Calculated properties

With PBE, we obtain for trigonal InAl₂P₂Sb (P3m1, #156) an average volume per atom of 25.6 Å³/atom.

With revTPSS, we obtain for orthorhombic RuPC (Pmm2, #25) (remark: doubtful: it includes the strain energy of another functional's geometry) a formation energy of 0.55 eV atom⁻¹.

Experimentally, unstrained NaMnO2 (P-1) has an ordered moment of 2.92 μB (for Mn, neutron powder diffraction). With r2SCAN, we obtain for triclinic sodium manganese dioxide (NaMnO₂) (P1̄, #2) ((001) plane strained biaxially by -3.6%) a largest on-site spin moment of 3.600 μB.

With PW91, we obtain for hexagonal niobium monocarbide (NbC) (P6̄m2, #187) an electronic density of states near the Fermi level (within about 0.2 eV) of 0.833 states/eV per atom and a ⟨v_F⟩ of 3.581 10⁵ m/s.

Measurements on CuAlSe2 (I-42d) find a band gap of 2.67 eV (chalcopyrite, 298 K). With HSE06, we obtain for chalcopyrite copper aluminium diselenide a theoretical energy gap of 1.95 eV.

With PET-OMat-S (machine-learned potential), we obtain for monoclinic PtCo₃Si₄ (Pm, #6) a minimum optical phonon frequency ω_min at the Γ point (imaginary modes negative) of 111.6 cm^-1.

With PBEsol, we obtain for Ge2Sb2SeSTe3 (Cm) an average volume per atom of 27.9 Å³/atom.

Measurements on Nb2O5 (phase not stated) find a band gap of 3.4 eV (approximate). With PBE0, we obtain for Nb2O5 (Pmmn) a theoretical energy gap of 4.47 eV.

Calculations on Sc2InGaO6 (Cm) (Cm order with 57% unlike pairs) with HSE06 (remark: doubtful: the cells may differ in a second way, such as a distortion that only some of them made, so their differences needn't come from the stated change) yield a theoretical energy gap of 4.32 eV.

Calculations on tetragonal Sr₂SnNbO₆ (P4/mmm, #123) with r2SCAN+rVV10 yield a formation energy of -2.81 eV atom⁻¹.

As measured, YNbO4 (β-fergusonite, C2/c) has a density of 5.57 g/cm³ (calculated from cell). Calculations on tetragonal yttrium niobate (YNbO₄) (P4̄m2, #115) with PBE yield a cell length a of 3.592 Å, a cell parameter along the c axis of 5.450 Å, a crystal density of 5.806 g cm⁻³ and an avg. NN distance r_NN of 2.097 Å.

Calculations on hexagonal Ga₃V₃N₈ (P6̄, #174) (ε_[0001] = +3%, uniaxial) with MACE-MPA-0 (machine-learned potential) yield an average volume per atom of 13.5 Å³/atom.